EAM (force field) gives intermetallic Pt$_4$NiCu$_5$ (P4/mmm) ((001) plane strained biaxially by -1%) (remark: doubtful: it relaxed to a cell whose proportions differ from the given one's by over 8%) an atomic volume of 12.4 A^3/atom.
r²SCAN predicts that intermetallic TiTa$_4$W$_5$ (P4/mmm) has an atomic volume of 16.7 A^3/atom.
GGA-PBEsol predicts that intermetallic Ti$_3$MoAl$_2$ (P$\bar{3}$m1) (uniaxial [0001] strain of +0.75%) has an atomic volume of 15.7 A^3/atom.
HSE predicts that Ta$_4$ReWMnV (Pmm2) has an atomic volume of 15.7 A^3/atom.
In the lab, Sn (I41/amd) shows a volume of 27.06 Å³/atom (298 K, diffraction). revTPSS predicts that beta-Sn (I41/amd) has an atomic volume of 26.7 A^3/atom.
When unstrained Ti3NiS6 (R-3) is measured, the volume is 16.95 Å³/atom (diffraction). GGA-PBEsol predicts that Ti3NiS6 (R-3) (+1.5% uniaxial strain along [1-100]) has an atomic volume of 16.1 A^3/atom.
GGA-PBEsol gives LaCoC$_2$ (lanthanum cobalt carbide) (P4$_1$) an atomic volume of 13.1 A^3/atom.
When unstrained Pt7Cu (Fm-3m) is measured, the volume is 14.77 Å³/atom (diffraction). PET-OMAD-S (machine-learned potential) gives intermetallic Pt$_7$Cu (Fm$\bar{3}$m) (uniaxial [111] strain of +2%) an atomic volume of 14.7 A^3/atom.
GGA-PBEsol gives ordered In$_{0.5}$Ga$_{0.5}$As (R$\bar{3}$m) ((11$\bar{2}$0) plane strained biaxially by +0.75%) an atomic volume of 20.7 A^3/atom.
In experiments on CdO (Fm-3m), the volume is 12.95 Å³/atom (diffraction). vdW-DF3-opt2 gives rocksalt CdO an atomic volume of 13.3 A^3/atom.
rev-vdW-DF2 gives TaRe$_2$Se$_4$Te$_2$ (P3m1) an atomic volume of 23.5 A^3/atom.
MACE-MPA-0 (machine-learned potential) predicts that HfNbCoGe$_2$ (hafnium niobium cobalt germanide) (C2/m) ((001) plane strained biaxially by -1%) has an atomic volume of 15.7 A^3/atom.
In the lab, unstrained ZnTa2O6 (Pbcn) shows a volume of 11.32 Å³/atom (diffraction). GGA-PBEsol gives ZnTa$_2$O$_6$ (zinc tantalum oxide) (P4$_2$/mnm) ((100) plane strained biaxially by +1.5%) an atomic volume of 11.6 A^3/atom.
r²SCAN predicts that Ba$_4$SbTe$_2$I (Cmme) has an atomic volume of 44.6 A^3/atom.
HSE gives LaSiNbO6 (P-31c) an atomic volume of 12.5 A^3/atom.
r²SCAN gives intermetallic Ag$_8$Li (P$\bar{3}$m1) (uniaxial [0001] strain of -0.75%) an atomic volume of 17.0 A^3/atom.